| Crystal | Space group | Case | observed | Theory | Remark | Result |
|---|---|---|---|---|---|---|
| perovskite gadolinium scandium oxide | - | - | - | r2SCAN+rVV10 | - | heat of formation -3.9 eV/atom |
| carlinite (dithallium sulfide) | - | - | band gap = 1.12 eV (anti-CdI2-type superstructure, optical absorption) | r2SCANh | - | calculated smallest direct gap 1.75 eV |
| rock-salt SrSe | Fm-3m | - | zone-centre TO phonon = 141 cm⁻¹ | optB86b-vdW | - | zone-centre transverse optical phonon frequency 138 cm⁻¹ |
| titanium trisulphide (TiS3) | P21/m | geometry optimized at the r²SCAN+rVV10 level | band gap = 0.9 eV (77 K, photocurrent spectroscopy) | DD-r2SCANH | - | calculated smallest direct gap 1.11 eV |
| Sr5Nb4O15 | P-3c1 | - | a = 5.655 Å (powder X-ray diffraction) | RPBE | - | lattice parameter a 5.759 Å; c-axis lattice parameter 23.531 Å |
| Na2In2GeSe6 | Cc | geometry optimized at the r²SCAN+rVV10 level | band gap = 2.47 eV (monoclinic) | HSE06 with spin-orbit coupling | - | calculated smallest direct gap 2.30 eV |
| antifluorite dilithium telluride | - | - | - | MS2 | - | calculated smallest direct gap 3.92 eV |
| rhombohedral diantimony tritelluride | - | - | - | r2SCAN | the highest of several in any direction | Γ-point LO phonon wavenumber 163 cm⁻¹ |
| double perovskite barium nickel tungstate | - | - | - | r2SCAN+D3 | - | heat of formation -2.7 eV/atom |
| SrB6 | Pm-3m | - | - | PBEsol | - | V/N 10 Å³/atom |
| YCu2 | Imma | - | - | optB86b-vdW | - | K0 90 GPa |
| wurtzite AlN | P63mc | - | volume = 10.43 Å³/atom (diffraction) | PBEsol, at 300 K with vibrations, on the crystal relaxed again in that | - | V/N 11 Å³/atom |
| CaZnOS | P63mc | - | optical gap = 4.5 eV (the peak of the host exciton's band, not its onset, at 10 K, by luminescence excitation spectroscopy, on a powder) | HSE06+D3 | - | calculated band gap Eg 4.2 eV |
| L12 Pd3Pb | - | - | a = 4.022 Å (ordered Cu3Au type) | PBE0 | - | lattice parameter a 4.065 Å |
| pyrochlore Sn2Ta2O7 | - | - | - | HSE06+D3 | - | calculated band gap Eg 2.3 eV |
| KBaB5O9 | P21/c | - | - | LDA | - | lattice parameter a 6.604 Å; lattice constant b 14.234 Å; c-axis lattice parameter 8.278 Å; angle β between lattice vectors a and c 104.71 degrees |